DFT results

VGeAs (space group I4mm), on the lattice of NbGeAs by PBEsol → electronic DOS in a window of about ±0.2 eV centered on the Fermi energy 0.671 states/eV per atom, mean carrier speed at the Fermi energy 3.275 10⁵ m/s
NiCo$_{4}$Sc$_{5}$ (space group P4/mmm) by r2SCAN → lattice parameter a 3.151 Å, c 15.62 Å, ρ$_{calc}$ 5.558 g/cm³, average nearest-neighbor distance 2.706 Å
SnIn$_{3}$Ag$_{2}$ (space group Fmm2) by r²SCAN-L → mean atomic volume 23 Å³/atom
ilmenite-type calcium tin oxide, -2% uniaxial strain along [11-20] by MACE-MPA-0 (machine-learned potential) → lowest zone-center optical phonon frequency (negative if imaginary) 143.0 cm⁻¹
VIr3 (space group Pm-3m), +3% uniaxial strain along [001] by PBEsol → mean atomic volume 14 Å³/atom; vs experimental value: unstrained VIr3 (Pm-3m): volume 13.83 Å³/atom (diffraction)
europium(III) oxychloride (EuOCl) (space group R-3m) by PBEsol → lowest zone-center optical phonon frequency (negative if imaginary) 73.85 cm⁻¹
Al$_{4}$Cu (space group R-3m), on the lattice of AgAl4 by PBEsol → ρλ along the c-axis 8.607 10⁻¹⁶ Ω m²
Y2Ga2AlN5 (space group R-3m) by HSE06 → ρ$_{calc}$ 6.177 g/cm³, average nearest-neighbor distance 2.199 Å, lattice parameter a 3.183 Å, c 38.08 Å, mean distance d$_{avg}$ of the 6 nearest atoms from the Ga site 2.183 Å
wurtzite beryllia (space group P6$_{3}$mc), +2.25% shear strain between [1-100] and [11-20] by PBEsol → static dielectric constant κ 7; vs experimental value: unstrained BeO (P63mc): static permittivity 7.35 (293 K, dielectric measurement at 2 MHz)
ZnSnSbBi (space group R3m) by PBEsol → mean atomic volume 32 Å³/atom
HfSnS4 (space group P-3m1), 1 + 1 superlattice by rVV10 (remark: doubtful: two programs disagree under rVV10) → lattice thermal conductivity parallel to c (300 K) 1.480 W/m·K
AlIn$_{2}$NAs$_{2}$ (space group Cm) by HSE06 → electronic DOS in a window of about ±0.2 eV centered on the Fermi energy 0.011 states/eV per atom